Simulation summary

At the PBE level, orthorhombic Sn₃HfO₈ in Pmmm (+4.5% biaxial strain parallel to (010), zero out-of-plane strain) shows a calculated E_gap of 0.17 eV.
According to LDA, rock-salt titanium nitride (remark: doubtful: it includes the strain energy of another functional's geometry) has a ΔEf of -2.45 eV per atom. In experiments on it, the formation enthalpy is -338 kJ/mol (rock-salt (B1), 293 K).
According to PET-OMat-S (machine-learned potential), CuPt-ordered Ga2PAs in R3m (+1.5% biaxial strain in the (11-20) plane) has a strain energy Es of 4.648 meV/atom and an average in-plane normal stress (+ tensile, − compressive) of 2.166 GPa.
At the PBE+D3(BJ) level, SnSSe in P21/m (-1.6% biaxial strain in the (100) plane) (remark: doubtful) shows a strain along the (100) plane normal of 1.307 %.
At the GW (G₀W₀@PBE) level, 1T-hafnium disulfide in P3̄m1 (-3% equibiaxial strain in (0001)) shows a calculated E_gap of 1.42 eV. When unstrained HfS2 (P-3m1) is measured, the band gap is 1.96 eV (indirect).
According to PBE+D4, tetragonal ordered Li₀.₈Na₀.₂F in I4/mmm ([001], [100] shear strain component = +2.25%) has an orientationally averaged effective hole mass (harmonic average) of 2.333 m_0.
At the r2SCAN level, monoclinic Ti₂WHfO₈ in Pm (-4.5% strain applied along the [100] axis) shows a lattice constant a of 4.509 angstrom, a b-axis length of 3.035 angstrom, a unit-cell parameter c of 9.691 angstrom, a mass density of 7.337 g/cm³, a mean nearest-neighbour (NN) spacing of 1.964 angstrom and a smallest first-neighbour distance of tungsten of 1.886 angstrom.
At the SevenNet-l3i5+D3(BJ) (machine-learned potential) level, trigonal AlInCu₂O₄ in P3̄m1 shows a G_VRH of 48.61 GPa, a polycrystalline Young's modulus (Hill) of 131.7 GPa, a stiffness matrix element C11 of 195.8 GPa, a stiffness matrix element C12 of 91.91 GPa, a stiffness matrix element C13 of 103.6 GPa and a stiffness matrix element C33 of 471.8 GPa.
At the SevenNet-l3i5 (machine-learned potential) level, trigonal ordered Mg₀.₅Zn₀.₅Te in P3m1 shows a stiffness matrix element C44 of 12.73 GPa.
At the optB86b-vdW level, hexagonal InB₂As₃ in P6̄m2 (remark: doubtful: it includes the strain energy of another functional's geometry) shows a ΔEf of 0.39 eV per atom.
At the PBEsol level, monoclinic CoRu in Cm shows a lattice constant a of 10.98 angstrom, a b-axis length of 2.578 angstrom, a unit-cell parameter c of 5.120 angstrom, a mass density of 11.31 g/cm³, a mean nearest-neighbour (NN) spacing of 2.498 angstrom and a lattice parameter β (conventional cell) of 103.4 deg.
At the PBEsol level, rhombohedral FeRuTi₂O₆ in R3 (at p = 1.5 GPa) shows a (V − V0)/V0 of -0.593 %.
At the PBEsol level, monoclinic NiPdTi₂Si₄ in Pm ([010], [001] shear strain component = +4.5%) (remark: doubtful) shows an average DOS within approximately ±0.2 eV of the Fermi level of 0.334 states/eV per atom.
According to r2SCAN, monoclinic Ni₇PdGe₄Si₄ in Pm (+0.75% equibiaxial strain in (001)) has an average DOS within approximately ±0.4 eV of the Fermi level of 0.298 states/eV per atom, a strain energy Es of 0.935 meV/atom and an average in-plane normal stress (+ tensile, − compressive) of 1.562 GPa.
According to MACE-MPA-0 (machine-learned potential), monoclinic AlGa₃InNAs₄ in Cm has a ΔEf of -0.28 eV per atom.
At the PBEsol level, monoclinic Cu₂AuAgLa₄Se₈ in P2 (+1.5% strain applied along the [010] axis) shows a strain energy Es of 0.558 meV/atom and a stress along the uniaxial loading direction (positive for tension) of 0.525 GPa.
At the PBE+D3(BJ)-ATM level, monoclinic PtZrS₄ in P2/m (+0.8% equibiaxial strain in (100)) shows a calculated E_gap of 0.59 eV.
At the optB88-vdW level, WTi3Si4 in Pmm2 shows an average DOS within approximately ±0.2 eV of the Fermi level of 0.510 states/eV per atom.
According to PET-MAD-S 1.6 (machine-learned potential), monoclinic TiZrHf₂Si₄ in Pm has a ΔEf of -0.86 eV per atom.
At the PET-OMat-S (machine-learned potential) level, wurtzite beryllium telluride (-0.75% strain applied along the [112̄0] axis) shows a strain energy Es of 0.411 meV/atom and a stress along the uniaxial loading direction (positive for tension) of -0.781 GPa.
According to PET-OMat-S (machine-learned potential), TaNb3C2N2 in I4/mmm (-1% biaxial strain in the (001) plane) has a strain energy Es of 5.083 meV/atom and an average in-plane normal stress (+ tensile, − compressive) of -7.456 GPa.
According to HSE06, monoclinic YLa₃O₆ in Pm has a calculated Eg (direct) of 5.524 eV.
According to HSE06, orthorhombic WSeO₆ in Cmm2 (lattice parameters set to WMoO₆ values) has a calculated E_gap of 0.93 eV.
According to PBEsol, monoclinic Al₃GaIn₂N₆ in Cm (-1.6% strain applied along the [010] axis) has a calculated Eg (direct) of 1.416 eV.
At the r2SCAN level, hexagonal cesium magnesium chloride (+1% equibiaxial strain in (0001)) shows a calculated E_gap of 5.84 eV. Measurements on unstrained CsMgCl3 (P63/mmc) find a band gap of 8.5 eV.
According to PBE, dreyerite (bismuth vanadate) (+1.2% strain applied along the [110] axis) has a static εr of 50.9. In the lab, unstrained BiVO4 (C2/c) shows a static permittivity of 68 (ceramic, microwave frequency).
At the PET-MAD-S 1.6 (machine-learned potential) level, B2 NiAl (+4.5% biaxial strain parallel to (111), zero out-of-plane strain) shows a min. optical phonon freq. at Γ (imag. as negative) of 238.2 cm⁻¹.
According to rev-vdW-DF2, PbZnSSe in P-6m2 has a ΔEf of -0.33 eV per atom.
According to PBE+D3(BJ), trigonal GaInSeTe in P3̄m1 (+2% equibiaxial strain in (0001)) has a strain along the (0001) plane normal of -1.256 %.
At the PBE level, cubic lanthanum zirconate (La₂Zr₂O₇) in Fd3̄m shows a calculated E_gap of 4.02 eV.
According to r2SCAN, trigonal ordered Mg₀.₅Zn₀.₅O in P3m1 (-1.5% equibiaxial strain in (0001)) has an average high-frequency dielectric constant of 3.449 and an isotropically averaged refractive index n(λ → ∞) of 1.857.
According to PBE+D3(BJ), CdI2-type rhodium ditelluride has a calculated E_gap of 0.00 eV. In experiments on RhTe2 (pyrite type, Pa-3), the band gap is 0 eV (a metal, no gap).